{"compound": "tellurium(IV) oxide (TeO2)", "space_group": "Pmc2_1", "method": "PBEsol+D3", "V/N [Å³/atom]": 14.4, "expt.": "TeO2 (P41212): volume 14.66 Å³/atom (diffraction)"}
{"compound": "TiSnO4", "space_group": "Pmma", "system": "(2,2) superlattice", "method": "HSE", "calculated band-gap energy [eV]": 3.62}
{"compound": "La2IrAg", "space_group": "P4/mmm", "method": "HSE", "calculated band-gap energy [eV]": 0.00}
{"compound": "SrTiP2O8", "space_group": "P-3", "method": "r²SCAN", "hole effective mass (harmonic mean over directions) [m0]": 1.905}